DD-RSH-CAM run on monoclinic Al4N3P [Cm], applied [010]–[100] shear of +0.75% finished: theoretical band-gap energy = 1.5 eV
GGA-PBEsol run on tetragonal AgEuSeF [P4/nmm], ε_[110] = +1%, uniaxial finished: volume per atom = 19 Å^3/atom [measured: unstrained AgEuSeF (P4/nmm): volume 19.89 Å³/atom (293 K, diffraction)]
GGA-PBEsol run on Sc2InAlN4 [R3m] finished: frequency of the lowest Γ-point optical mode (negative values denote imaginary frequencies) = 112.0 cm^-1, average electronic part of the relative permittivity = 9.081, orientationally averaged refractive index in the long-wavelength limit = 3.014
GGA-PBEsol run on monoclinic AuSrO2 [C2/m] finished: Debye characteristic temperature from elastic data = 270.3 K
PBEsol+D3(BJ) run on tetragonal CGe2Si5 [I-42m] (remark: doubtful: the gap is so narrow that the bands may be crossed or inverted) finished: theoretical lowest direct bandgap = 0.204 eV
HSE06 hybrid DFT run on tetragonal Ni2RuTi [P4/mmm] finished: bulk modulus K = 232 GPa
PET-OMat-S+D3(BJ) (machine-learned potential) run on KCuTe [P63/mmc] finished: volume per atom = 27 Å^3/atom [measured: volume 28.57 Å³/atom (diffraction)]
r2SCAN meta-GGA run on orthorhombic Y2Si3 [Imm2] finished: density of states N(E) averaged over approximately EF ± 0.2 eV = 0.292 states/eV per atom, Drude ħω_p (rms average over x, y and z) = 2.491 eV, direction-averaged resistivity scaling figure of merit (ρ0λ) = 36.74 10⁻¹⁶ Ω m²
HSE06 hybrid DFT run on orthorhombic Sn2AgNi2Pd [Cmmm], +1.6% isotropic strain within the (100) plane (remark: without LO-TO splitting) finished: top zone-centre optical mode = 231 cm^-1
HSE06 hybrid DFT run on FeSi-type RuGe, -3% uniaxial deformation along [001], cell otherwise fixed (remark: doubtful) finished: theoretical lowest direct bandgap = 0.587 eV [measured: unstrained RuGe (B20 cubic, P213): band gap 0.15 eV (ceramic, electrical resistivity)]
r2SCAN meta-GGA run on tetragonal AuRbS2 [P4/mbm] finished: average electron effective mass = 0.66 m0
SevenNet-l3i5+D3(BJ) (machine-learned potential) run on BaPtAs2O8 [C2/m] finished: bulk modulus K = 59 GPa